KLuSn2O6 (Amm2, orthorhombic) by PBE -> hole eff. mass (directional harmonic avg.) 1.642 m_0
K2BiSbS4 (C2/m, monoclinic) by PET-OMat-S (machine-learned potential) -> lowest zone-center optical phonon frequency (negative if imaginary) -48.09 cm⁻¹
LiTiO2 (P4/mmm, tetragonal) by PBEsol -> θD from the mean sound velocity 908.8 K
MoSe2, two-dimensional (2D) nanosheet by PBE0@PBE -> electron affinity (EA) 3.05 eV
Al4TeSe2S (P3, trigonal) by MACE-MPA-0+D3(BJ) (machine-learned potential) -> bulk modulus B 33 GPa
NaCsSe (P4/nmm, tetragonal) by PBEsol -> E_f -0.81 eV per atom
Fe2IrPt3Ni2 (Pmmm, orthorhombic) by PET-OMat-S (machine-learned potential) (remark: without LO-TO splitting) -> ω_max(Γ) 252 cm⁻¹
IrCo2Ni (Pmmm), +3.6% shear strain between [010] and [001] by PBE (remark: not the ground state) -> total magnetic moment per atom 1.02 μB/atom
SnCdO2 (P4mm, tetragonal) by PBE+D3(BJ) -> calculated E_gap 0.52 eV
HfTaNbC3 (P3m1, trigonal) by PBE -> electronic DOS in a window of about ±0.2 eV centered on the Fermi energy 0.269 states/eV per atom
Ba2SrTi3O9 (Cmmm), at 10 GPa by r2SCAN -> longest Sr–neighbour distance in the first coordination sphere 2.764 angstrom, relative volume change -4.790 %
MgSn5O6 (Pm), at 7.5 GPa by r²SCAN+D3(BJ) -> average electron effective mass 0.52 m_0
rock salt GeSe by PBEsol -> E_f -0.24 eV per atom [observed: GeSe (Pnma): formation enthalpy = -50.3 kJ/mol (298.15 K, fluorine combustion calorimetry)]
Zn2Sn3O8 (P6_3mc, hexagonal), -3% equibiaxial strain in (0001), other strain components zero by rigid-ion Morse (force field) -> ΔE vs. the undeformed cell 30.19 meV/atom, mean in-plane stress (negative in compression) -14.37 GPa
ScB2P3 (Cmcm, orthorhombic), in the AlB2P3 lattice by LDA (remark: doubtful: the gap is so narrow that the bands may be crossed or inverted) -> calculated E_gap 0.09 eV
In3Al4P3As4 (R3m), -0.8% uniaxial strain along [0001] by LDA (remark: doubtful: it includes the strain energy of another functional's geometry) -> ΔE vs. the undeformed cell -0.376 meV/atom
Mg3Zn5S4Se4 (Pm, monoclinic), +1.5% [010] uniaxial strain by PBEsol -> average electron effective mass 0.16 m_0
NbP (P6_3/mmc, hexagonal), optimized from the NiAs prototype by PBEsol -> electronic DOS in a window of about ±0.2 eV centered on the Fermi energy 0.402 states/eV per atom, Voigt–Reuss–Hill shear modulus 115.7 GPa, Hill Young's modulus EH 290.8 GPa, structural energy difference relative to the I41md form 55.02 meV/atom, Poisson's ratio (Voigt–Reuss–Hill average) 0.257, isotropic aggregate VP 7.300 km s⁻¹
LuNbN2Br2, two-dimensional (2D) nanosheet by HSE06 (remark: doubtful) -> ionization potential 7.48 eV
Sn3Si5 (Amm2, orthorhombic) by PET-OMAD-S (machine-learned potential) -> lowest zone-center optical phonon frequency (negative if imaginary) 34.04 cm⁻¹
CrTe2, two-dimensional (2D) nanosheet, uniaxial strain of +2% in the sheet plane, transverse to the shortest primitive vector by CHGNet 0.3.0 (machine-learned potential) -> ΔE vs. the undeformed cell 0.537 meV/atom, uniaxial stress (tension positive) 0.207 N/m
Al4P3As (Cm, monoclinic) by HSE06@PBE -> calculated E_gap 2.16 eV
MgCdZn3O5 (R3m, rhombohedral), +3% equibiaxial strain in (10-10), other strain components zero by SevenNet-l3i5+D3(BJ) (machine-learned potential) -> ΔE vs. the undeformed cell 20.01 meV/atom, mean in-plane stress (negative in compression) 7.777 GPa
V4S7Se (R3m), on the lattice of Hf4S7Se by r2SCAN -> total magnetic moment per atom 0.33 μB/atom
CuScNF (P3m1, trigonal) by PBEsol -> calculated smallest valence-to-conduction band gap at the same k-point 1.362 eV
ScAlN2 (R-3m, rhombohedral), biaxially strained by -1% in the (11-20) plane by vdW-DF-cx (remark: doubtful) -> average electron effective mass 0.35 m_0
Pb2SSe (C2/m), +3% biaxial strain in the (001) plane by mBJ -> calculated smallest valence-to-conduction band gap at the same k-point 1.148 eV [observed: unstrained PbS0.5Se0.5 (alloy, Fm-3m): band gap = 0.33 eV (300 K)]
WMoN (R3m, rhombohedral), P = 3 GPa by PBE -> electronic DOS in a window of about ±0.2 eV centered on the Fermi energy 0.544 states/eV per atom, average Fermi velocity 4.037 10⁵ m/s
CoCuSi2 (Pmc2_1, orthorhombic), biaxially strained by +1% in the (001) plane by r2SCAN -> electronic DOS in a window of about ±0.2 eV centered on the Fermi energy 0.285 states/eV per atom
KScHf2O6 (P4/mmm, tetragonal) by SevenNet-0 (machine-learned potential) (remark: without LO-TO splitting) -> ω_max(Γ) 826 cm⁻¹
Sn5Si9 (Imm2) by MACE-MPA-0 (machine-learned potential) -> E_f 0.12 eV per atom
aluminate sodalite Cd4Al6O12S by PBE0@PBE -> calculated E_gap 4.99 eV